First-principles data

Formula	Space group	Case	Method	Remark	Theoretical energy band gap [eV]	experiment
Sc2InAl3N6(10-10) surface	P31m	4.9 Å slab	GGA-PBE	-	1.62	-
Sb4Se3Te3	Pm	nanosheet, layer number N = 1	HSE06@PBE	-	0.88	bulk Sb2Se1.5Te1.5 (alloy): optical gap 0.09 eV (optical properties)
MgHgBr4	-	sheet	PW91	-	2.04	-
Na2TaNbO6	Amm2	-	GGA-PBE	-	3.68	-
BN (boron nitride)	P-6m2	nanosheet, layer number N = 1	HSE	doubtful: differences from other cells or methods may come from unequal k-meshes, smearings or other settings	5.63	BN (P-6m2): optical gap 6.1 eV (film, 1 layer, 10 K, deep-UV reflectance and photoluminescence)
CrB4	Immm	-	BLYP	-	0.00	-
PaS2	Fm-3m	-	HSE	-	0.00	-
HfZrTi2O8	C222	-	HSE	-	3.70	-
hexagonal Li3P	P63/mmc	-	r²SCAN	-	1.11	-
BiSbS3	P21/m	nanosheet, thickness of 2 layers	optB88-vdW	-	0.75	-
zinc-blende hafnium monocarbide(110) surface	-	7.1 Å slab	GGA-PBE	-	0.36	-
MgTa2O6 (magnesium tantalate)	P42/mnm	(001)-oriented surface, 18.4 Å slab	HSE06@PBE	-	4.70	bulk MgTa2O6 (P42/mnm): band gap 4.28 eV (absorption edge in optical transmission)
GeTiO3	R-3	-	r²SCAN	-	1.22	-
MgZnO2(10-10) surface	R-3m	4.3 Å slab	GGA-PBEsol	-	0.94	Mg0.5Zn0.5O (alloy): band gap 4.5 eV (film)
Cs2Au2Br3Cl3(110) surface	Fmm2	12.0 Å slab	GGA-PBE	doubtful: the k-mesh, or the interpolation on it, may be too coarse	0.96	-
ScBiO2Se	Cmcm	-	GGA-PBEsol	-	0.93	-